Computed values

## PtGeSe (P213)
hybrid DFT (HSE06) results
mean atomic volume: 18.3 A^3/atom
experiment: PtGeSe (Pca21): volume 18.24 Å³/atom (diffraction)

## YScC3N6 (P21/m), 2 + 2 superlattice
DFT (r2SCAN) results
CBM effective mass: 0.95 m_e

## Cd2 N1 Sc1 (R-3m, No. 166)
hybrid DFT (HSE06) results
D(E) averaged from about 0.4 eV below to about 0.4 eV above E$_F$: 0.309 states/eV per atom

## Al2 Ta3 Zr3 (R32, No. 155)
MACE-MPA-0 (machine-learned potential) results
ΔH$_f$: -0.15 eV atom⁻¹

## η-AuSn$_4$ (Ccce, No. 68)
SCAN results
D(E) averaged from about 0.4 eV below to about 0.4 eV above E$_F$: 0.394 states/eV per atom

## ordered Ta$_{0.5}$Nb$_{0.5}$N (Pmm2, No. 25), periodic 1/1 multilayer
hybrid DFT (HSE06) results
remark: doubtful: it includes the strain energy of another functional's geometry
ΔH$_f$: -1.34 eV atom⁻¹

## Co4 Ga1 Ge2 Li1 (P4/mmm, No. 123), periodic 1/1 multilayer
hybrid DFT (HSE06) results
D(E) averaged from about 0.4 eV below to about 0.4 eV above E$_F$: 0.259 states/eV per atom

## K2RuI6 (Fm-3m)
DFT (r2SCAN) results
remark: doubtful: it includes the strain energy of another functional's geometry
ΔH$_f$: -0.94 eV atom⁻¹

## B4 MgS
WC results
computed bandgap: 3.24 eV

## Ti2MgZnGa2 (P-3m1), 2 + 2 superlattice
HSEsol results
mean atomic volume: 15.6 A^3/atom

## As1 Au1 Ba2 (Fm-3m, No. 225)
hybrid DFT (HSE06) results
mean atomic volume: 31.9 A^3/atom

## As1 P1 Pd1 Y1 (P4/nmm, No. 129)
hybrid DFT (HSE06) results
computed bandgap: 0.00 eV

## Cd4MgHgSe4Te2 (Pmn21), 2 + 2 superlattice
DFT (PBEsol) results
ΔH$_f$: -0.53 eV atom⁻¹

## Ni2 Sc3 Ti1 (P4/mmm, No. 123)
DFT (r2SCAN) results
D(E) averaged from about 0.4 eV below to about 0.4 eV above E$_F$: 0.986 states/eV per atom

## Ba1 H2 Mg2 P2 Sr1 (P3m1, No. 156), periodic 1/1 multilayer
DFT (PBEsol) results
compression modulus: 45 GPa

## Ca1 Cu4 Mg2 Sr1 (P4/mmm, No. 123), periodic 1/1 multilayer
PET-OMat-S (machine-learned potential) results
G$_{Hill}$: 22.59 GPa
polycrystalline Young's modulus (Hill): 58.31 GPa
c$_{11}$: 63.24 GPa
c$_{12}$: 41.73 GPa
c$_{13}$: 29.17 GPa
c$_{33}$: 93.18 GPa

## C3 Hf4 N3 Y2 (P2/m, No. 10), periodic 1/1 multilayer
r²SCAN-L results
D(E) averaged from about 0.4 eV below to about 0.4 eV above E$_F$: 0.157 states/eV per atom

## Se2 Zr1 (R3m, No. 160)
GFN1-xTB (tight binding) results
remark: doubtful: it relaxed to a cell whose proportions differ from the given one's by over 8%
mean atomic volume: 23.8 A^3/atom

## Bi2 Nb1 Ta1 Ti2 (P2$_1$/m, No. 11), periodic 2/2 multilayer
DFT (PBEsol) results
G$_{Hill}$: 72.49 GPa
polycrystalline Young's modulus (Hill): 184.0 GPa
Poisson's ratio (Hill): 0.269
longitudinal sound speed in the polycrystalline material: 4.502 km s⁻¹
aggregate shear-wave velocity V$_S$: 2.530 km s⁻¹
Debye temperature (elastic): 312.8 K

## C1 N1 Zr2 (P4/mmm, No. 123), periodic 1/1 multilayer
mBEEF results
D(E) averaged from about 0.4 eV below to about 0.4 eV above E$_F$: 0.241 states/eV per atom

## Ag1 As1 Ga3 P1 Se2 (Pmm2, No. 25), periodic 3/3 multilayer
hybrid DFT (HSE06) results
ΔH$_f$: -0.52 eV atom⁻¹

## Pb2CdSnSe4 (P2/m)
DFT (r2SCAN) results
mean atomic volume: 27.2 A^3/atom

## Pd5 Sn1 (Cmmm, No. 65)
rMS-RPBEl results
D(E) averaged from about 0.4 eV below to about 0.4 eV above E$_F$: 0.770 states/eV per atom

## B1 Se1, sheet, double layer, interlayer rotation 180°, Se–Se eclipsed across the interface
rVV10 results
IP: 5.68 eV